First-principles data

PBEsol gives Hg3PI3 [Pm] a computed direct band gap of 0.672 eV. HISS gives Li10SiP2Se12 [P42mc] (uniaxial strain ε = -0.5% along [100]) a computed direct band gap of 2.983 eV. DD-RSH-CAM predicts that C10H10F6ClN2P [C2/m] (+4.5% shear strain between [100] and [010]) (remark: doubtful: the differences between the cells may be largely numerical noise or rounding) has a computed direct band gap of 7.623 eV. PBEsol predicts that Li5SbO5 [C2/m] has a computed direct band gap of 3.364 eV. vdW-DF-cx gives Sr3HfTiO7 [I4mm] a computed direct band gap of 2.100 eV. r2SCAN predicts that orthorhombic beryllium silicon nitride [Pna21] (biaxial ε∥ = -1%, (010) plane) has a computed direct band gap of 5.986 eV. HSE06@PBE predicts that spinel trizirconium tetranitride has a computed direct band gap of 1.979 eV. Experiment gives Zr3N4 (cubic (c-Zr3N4), I-43d) a band gap of 1.6 eV. LDA predicts that Al2Te3 (dialuminum tritelluride) [I41md] (uniaxial strain ε = +1.2% along [110]) has a computed direct band gap of 1.836 eV. As measured, unstrained Al2Te3 (hexagonal, P63mc) has a band gap of 2.3 eV. PBEsol gives wurtzite gallium monophosphide a computed direct band gap of 1.287 eV. When GaP (P63mc) is measured, the band gap is 2.19 eV (nanostructure, film, 10 K, photoluminescence excitation). HSE06 predicts that Li2TiF6 [P42/mnm] (+2.4% biaxial strain in the (100) plane, other dimensions held) has a computed direct band gap of 6.680 eV. MN15-L gives NbIrSi [F-43m] a computed direct band gap of 1.085 eV. HSE06 gives caesium silver bismuth chloride double perovskite [Fm-3m] ((001) biaxial strain, ε∥ = -2.25%, ε⊥ = 0) a computed direct band gap of 3.849 eV, a direction-averaged hole mass mh (harmonic mean) of 0.402 m_0, a ΔE vs. the undeformed cell of 6.687 meV atom⁻¹ and a mean in-plane normal stress in the tension-positive convention of -1.490 GPa. r2SCAN gives Yb4Sb2O [I4/mmm] (remark: 4f levels left out) a computed direct band gap of 1.192 eV. DD-RSH-CAM gives CsSbTe2 [R3m] (under +2.4% shear between [0001] and [11-20]) a computed direct band gap of 1.626 eV. HSE06 predicts that Pb3SnS3Se [R3m] has a computed direct band gap of 0.548 eV. mBEEF gives C7H8N4Te [P21] (biaxial ε∥ = -3%, (010) plane) a computed direct band gap of 1.860 eV.